## HfSnSe2Te2 in P-3m1, -2.4% uniaxial strain along [0001]
rev-vdW-DF2 results
volume: 28.4 A^3/atom

## Be2 S1 Se4 Zn3 in R3m, under 6 GPa
DFT (PBEsol) results
volume: 18.2 A^3/atom

## YNbO4 in P2/c
DFT-LDA results
volume: 11.7 A^3/atom
lab value: YNbO4 (C2/c): volume = 12.22 Å³/atom (diffraction)

## In1 Mg3 Ni2 Rh2 in Fmmm, biaxially strained by +3% in the (100) plane
MS-PBEl results
volume: 15.2 A^3/atom

## Ca1 Cd2 Li2 Te4 in C2/m
MACE-MPA-0 (machine-learned potential) results
volume: 32.1 A^3/atom

## Ag8 Ni1 in I4/mmm
r²SCAN+rVV10 results
volume: 16.2 A^3/atom

## Hf1 O1 Se1 in P4/nmm
DFT-LDA results
volume: 14.1 A^3/atom

## TaNbC2 in Pmmn
MACE-MPA-0 (machine-learned potential) results
volume: 11.3 A^3/atom

## ordered PbSe0.25Te0.75 in Cmmm
r2SCAN meta-GGA results
volume: 33.5 A^3/atom

## MgLu2GeO6 in R3
AM05 results
volume: 11.2 A^3/atom

## Al3 Ba1 Mg1 in I-4m2, uniaxial strain ∥ [100]: -1%
MS-PBEl results
volume: 25.2 A^3/atom

## Si1 Sn2 Ti3 Zr3 in P-62m
mBEEF results
volume: 19.5 A^3/atom

## Be4 O3 S1 in Amm2, biaxially strained by +1% in the (001) plane
DFT (PBEsol) results
volume: 9.0 A^3/atom

## ordered Ta0.5Nb0.5P in Pmm2, biaxially strained by +1.5% in the (010) plane
HSE06 hybrid DFT results
volume: 15.9 A^3/atom

## Cr1 Ga4 in Im-3m
DFT-LDA results
volume: 16.9 A^3/atom

## Bi2Te3-type In2Te3 in R-3m
rVV10 results
volume: 32.2 A^3/atom
lab value: In2Te3 (F-43m): volume = 35.18 Å³/atom (diffraction)

## ordered BaMnNiSb0.5As1.5 in C2
SevenNet-l3i5 (machine-learned potential) results
volume: 22.1 A^3/atom

## TiNiGe in Pnma, -1.5% biaxial strain in the (001) plane
rev-vdW-DF2 results
volume: 13.7 A^3/atom

## As1 Na3 Se4 in I-43m
HSE06 hybrid DFT results
volume: 25.2 A^3/atom

## Mg6TiO8 in Fm-3m
PBEsol+U results
volume: 10.2 A^3/atom

## K4ZnSb2 in R-3m, +2% biaxial strain in the (10-10) plane
r²SCAN+D4 results
volume: 43.5 A^3/atom

## wurtzite boron monophosphide, biaxially strained by +0.75% in the (11-20) plane
r2SCAN meta-GGA results
volume: 11.8 A^3/atom
lab value: unstrained BP (F-43m): volume = 11.68 Å³/atom (diffraction)

## paramontroseite vanadium(IV) oxide, biaxially strained by -1% in the (001) plane
HISS results
volume: 10.6 A^3/atom
lab value: unstrained VO2 (Pnma): volume = 11.21 Å³/atom (diffraction)

## Al1 As2 B1 in P-4m2, biaxially strained by +0.75% in the (001) plane
DFT (PBEsol) results
volume: 18.1 A^3/atom

## Ag2 La1 Mg1 in R-3m
DFT-LDA results
volume: 22.3 A^3/atom

## Au1 N1 Ni2 Zn1 in P4/mmm
PET-OMat-S (machine-learned potential) results
volume: 12.0 A^3/atom

## ordered In0.6Al0.4P0.6As0.4 in R3m, under 3 GPa
GFN1-xTB (tight binding) results
volume: 23.5 A^3/atom

## Ti3Ru2In3 in P-62m
HSE06 hybrid DFT results
volume: 17.4 A^3/atom

## barium zinc oxide in P3121
r2SCAN meta-GGA results
volume: 16.8 A^3/atom
lab value: volume = 16.84 Å³/atom (diffraction)

## Hf1 Pt1 Se6 Zr1 in P3m1
optPBE-vdW results
volume: 25.3 A^3/atom

## Li3 Se2 Ta1 Te2 in Cmm2, uniaxial strain ∥ [010]: +0.75%
PET-OMat-S (machine-learned potential) results
volume: 34.0 A^3/atom

## Au2InGaSe4 in I-4
PET-OMat-S+D3(BJ) (machine-learned potential) results
volume: 26.0 A^3/atom